Computed values

Task: estimate the HSE06+D3 result for orthorhombic CFN [No. 59].
Answer: calculated bandgap 7.20 eV

Q: What does HSE give for cubic Hg3ZnS4 [No. 215] (P-42m site ordering)?
A: The unit cell dimension a is 5.800 Å, the density ρ is 6.768 g/cm3 and the average nearest-neighbor distance is 2.443 Å.

Q: What does GGA-PBEsol give for orthorhombic Pd7AgCuSn3 [No. 44]?
A: The heat of formation is -0.42 eV/atom.

Q: What does r²SCAN+D3(BJ) give for triclinic C6H8I4Hg2N2 [No. 2]?
A: The density ρ is 4.330 g/cm3, the average nearest-neighbor distance is 1.559 Å, the unit cell dimension a is 4.414 Å, the b lattice parameter is 8.431 Å, the unit-cell parameter c is 10.95 Å and the avg. 1NN shell distance (I site) is 2.786 Å.

Q: What does optPBE-vdW give for hexagonal La12PdAuIn4 [No. 189]?
A: The heat of formation is -0.44 eV/atom.

Task: estimate the r²SCAN result for orthorhombic Mn3HgS4 [No. 25] (remark: not the ground state).
Answer: maximum local spin moment 4.458 μ_B

Task: estimate the HSE result for monoclinic LiLu2OsO6 [No. 14] (same cell size and shape as LiLa2OsO6).
Answer: calculated bandgap 2.31 eV

Task: estimate the r²SCAN+rVV10 result for trigonal Sb2CuTe4 [No. 156] (same cell size and shape as Sb2AgTe4).
Answer: near-Fermi-level density of states (DOS, window half-width ≈ 0.2 eV) 0.450 states/eV per atom

Task: estimate the PET-OMat-S (machine-learned potential) result for rhombohedral Zr2V3Cu [No. 166].
Answer: heat of formation -0.01 eV/atom

Task: estimate the r²SCAN result for rhombohedral La4Ti3O12 [No. 148].
Answer: calculated bandgap 3.42 eV
In experiments on it, the band gap is 3.95 eV (powder, diffuse reflectance onset).

Q: What does GGA-PBEsol give for trigonal Hf2NiCu3AlGa [No. 156]?
A: The near-Fermi-level density of states (DOS, window half-width ≈ 0.4 eV) is 0.432 states/eV per atom.

Q: What does GGA-PBEsol give for wurtzite MgTe [P63mc]?
A: The harmonic mean of the directional hole effective masses is 0.443 m₀.

Q: What does GGA-PBEsol give for orthorhombic YZnGa [No. 44] (uniaxial strain ε = -2% along [001])?
A: The near-Fermi-level density of states (DOS, window half-width ≈ 0.2 eV) is 0.629 states/eV per atom, the energy relative to the unstrained structure is 3.259 meV/atom and the tension-positive uniaxial stress is -2.482 GPa.

Q: What does HSE give for Sr2YScCu4Zn4 [C2/m] (on the lattice of Sr2YScAu4Zn4)?
A: The calculated bandgap is 0.00 eV.

Q: What does HSE give for monoclinic MgZnHg2SeTe3 [No. 6]?
A: The calculated bandgap is 0.93 eV.

Q: What does PBEsol+DMFT give for trigonal CrS2 (chromium disulfide) [No. 164]?
A: The calculated bandgap is 0.00 eV.

Q: What does HISS give for monoclinic La8Sc2Sb2SeS3 [No. 12] (same cell size and shape as La8Al2Sb2SeS3)?
A: The near-Fermi-level density of states (DOS, window half-width ≈ 0.4 eV) is 0.577 states/eV per atom.

Task: estimate the MACE-MPA-0 (machine-learned potential) result for orthorhombic TiNb4 [No. 69].
Answer: lowest optical phonon frequency at Γ (imaginary shown as negative) 30.43 cm^-1

Task: estimate the GGA-PBEsol result for RhIn2 [Fm-3m].
Answer: elastic tensor component C44 32.06 GPa, Poisson's ratio (Voigt–Reuss–Hill average) 0.366, polycrystalline longitudinal sound velocity 4.120 km s⁻¹, transverse sound velocity v_t of the polycrystalline aggregate 1.892 km s⁻¹ and Debye temperature from elastic constants 231.4 K

Task: estimate the r²SCAN result for monoclinic PdCo4 [No. 12].
Answer: ⟨d⟩ from the Co site to its 12 NNs 2.542 Å

Q: What does GGA-PBEsol give for rhombohedral Fe2Co2Pd3 [No. 160] ((0001) plane strained biaxially by +2.4%, remaining dimensions unchanged)?
A: The near-Fermi-level density of states (DOS, window half-width ≈ 0.2 eV) is 1.057 states/eV per atom, the spin polarisation of the electronic states near the Fermi level is -66.49 %, the maximum local spin moment is 2.912 μ_B, the energy relative to the unstrained structure is 15.91 meV/atom and the average in-plane stress (tensile positive) is 7.852 GPa.

Q: What does r²SCAN+D3(BJ) give for monoclinic C6N12O16 [No. 14] (at p = 2 GPa)?
A: The calculated direct band gap is 2.872 eV.

Task: estimate the PET-OMat-S (machine-learned potential) result for rhombohedral InGa4As3Sb2 [No. 160].
Answer: lowest optical phonon frequency at Γ (imaginary shown as negative) 32.72 cm^-1

Q: What does r²SCAN+rVV10 give for monoclinic Ru2As3Bi [No. 6]?
A: The median of the optical transition energies is 2.928 eV.

Task: estimate the HSE result for cubic IrSi (iridium monosilicide) [No. 221] (same cell size and shape as CoSi).
Answer: calculated bandgap 0.00 eV

Q: What does optPBE-vdW give for rhombohedral SnBiSe3 [No. 148]?
A: The heat of formation is -0.33 eV/atom.

Q: What does GGA-PBEsol give for rhombohedral Cr5Al2C3 [No. 166]?
A: The near-Fermi-level density of states (DOS, window half-width ≈ 0.2 eV) is 0.912 states/eV per atom, the spin polarisation of the electronic states near the Fermi level is 9.78 % and the maximum local spin moment is 0.582 μ_B.

Task: estimate the r²SCAN result for monoclinic CaGe4O9 [No. 5] ((010) plane strained biaxially by +1%, remaining dimensions unchanged).
Answer: CBM effective mass 0.35 m₀

Task: estimate the LDA result for Mo4MnGaSe8 [F-43m].
Answer: near-Fermi-level density of states (DOS, window half-width ≈ 0.4 eV) 0.488 states/eV per atom, spin polarisation of the electronic states near the Fermi level -66.40 % and maximum local spin moment 2.573 μ_B

Task: estimate the MACE-MPA-0 (machine-learned potential) result for orthorhombic Co5CuTi6 [No. 65] (biaxially strained by -1% in the (100) plane).
Answer: energy relative to the unstrained structure 1.696 meV/atom and average in-plane stress (tensile positive) -2.066 GPa

Q: What does HSE give for orthorhombic MgCd2Zn2O5 [No. 22]?
A: The reflectivity at 589 nm is 16.18 %, the n at 589 nm is 2.327, the optical extinction coefficient at a wavelength of 589 nm is 0.190, the n at 193 nm is 1.873 and the optical extinction coefficient at a wavelength of 193 nm is 0.424.

Task: estimate the GGA-PBEsol result for tetragonal EuNi4Sb2 [No. 136].
Answer: density ρ 9.262 g/cm3, average nearest-neighbor distance 2.566 Å, unit cell dimension a 7.560 Å, unit-cell parameter c 3.954 Å and closest interatomic contact involving nickel 2.472 Å